Computed values

With AM05, we obtain for the (11-20) surface of InAl2N2P (space group P3m1) (5.2 Å film) an ionization potential of 4.91 eV.

With PW91, we obtain for chalcopyrite CuGaSe2 (remark: doubtful: it includes the strain energy of another functional's geometry) an energy of formation of -0.43 eV per atom. Experimentally, CuGaSe2 (I-42d) has a formation enthalpy of -316.6 kJ/mol.

Calculations on a neutral Ge vacancy in ZnGeN2 (space group R-3m) (28-atom cell) with r2SCAN yield a net spin moment of the cell of 4.001 μB and a largest spin moment on one atom of 0.295 μB.

Calculations on the (110) surface of zinc-blende ZnTe (13.1 Å film) with PBEsol yield an ionization potential of 5.23 eV. In experiments on it, the ionisation energy is 5.76 eV ((110) face).